{"compound": "wurtzite Al0.67Sc0.33N alloyed with Ti at 8.33% of the metal sites and C at 8.33% of the non-metal sites", "system": "fully relaxed, single Al28Sc16Ti4C4N44 SQS", "method": "r2SCAN", "remark": "not checked against measurements", "unit-cell edge length a [Å]": 3.307, "cell length c [Å]": 4.964}
{"compound": "Al-doped rutile TiO2 with 1 Al replacing Ti and 1 interstitial H per 8 formula units", "system": "(101) film strained to lattice-match IrO2, minimum-energy configuration among those sampled, P1 space group, ideal rutile coordinate system", "method": "PBEsol", "remark": "not checked against measurements; for one orientation of the dopants", "unit-cell edge length a [Å]": 4.686, "b-axis lattice constant [Å]": 4.413, "unit-cell dimension c [Å]": 2.942, "V per formula unit [Å³]": 30.42, "maximum deviation from 90° of the angles between lattice vectors [deg]": 0.8}
{"compound": "FeB-type hafnium monosilicide", "method": "PBEsol", "lattice parameter along the a axis [Å]": 6.8264, "b lattice parameter [Å]": 3.7564, "cell length c [Å]": 5.2028, "lab value": "a = 6.889, b = 3.772, c = 5.223 Å (diffraction, on the paper's own axes)"}
{"compound": "8-formula-unit anatase TiO2 cell containing 2 P_Ti and 2 N_O", "system": "space group P21, fully optimized lattice, most stable atomic arrangement found, axes referred to ideal anatase with a ≤ b", "method": "r2SCAN+rVV10", "remark": "not checked against measurements", "unit-cell edge length a [Å]": 3.721, "b-axis lattice constant [Å]": 3.721, "unit-cell dimension c [Å]": 9.881, "V per formula unit [Å³]": 33.98, "maximum deviation from 90° of the angles between lattice vectors [deg]": 4.4}
{"compound": "polar orthorhombic (Pca21) HfO2 with Al on 6.25% of the cation sites and compensating vacancies on 1.56% of the O sites", "system": "(001) epitaxial film, -1% biaxial strain, alloy modeled by one Hf30Al2O63 SQS", "method": "r2SCAN+rVV10", "remark": "not checked against measurements", "unit-cell edge length a [Å]": 5.171, "b lattice parameter [Å]": 4.948, "cell length c [Å]": 5.062}
{"compound": "polar orthorhombic (Pca21) ZrO2 with Y on 6.25% of the cation sites and compensating vacancies on 1.56% of the O sites", "system": "(001) epitaxial film, -3% biaxial strain, alloy modeled by one Zr30Y2O63 SQS", "method": "r2SCAN+rVV10", "remark": "not checked against measurements", "unit-cell edge length a [Å]": 5.122, "b lattice parameter [Å]": 4.924, "cell length c [Å]": 5.220}
{"compound": "polar orthorhombic (Pca21) ZrO2 with Al on 6.25% of the cation sites and compensating vacancies on 1.56% of the O sites", "system": "(001) epitaxial film, +2% biaxial strain, alloy modeled by one Zr30Al2O63 SQS", "method": "PBEsol", "remark": "not checked against measurements; the polar phase is strongly distorted", "unit-cell edge length a [Å]": 5.345, "b lattice parameter [Å]": 5.134, "cell length c [Å]": 5.000}
{"compound": "coherent, periodic multilayer of rock-salt-type SrO and BaO with layers parallel to (001)", "system": "cation planes per layer: 3 and 1 alternating, stress: 0, space group: P4/mmm, axes: pseudocubic, a ≤ b", "method": "LDA", "remark": "not checked against measurements", "unit-cell edge length a [Å]": 5.178, "b-axis lattice constant [Å]": 5.178, "unit-cell dimension c [Å]": 5.172, "V per formula unit [Å³]": 34.67}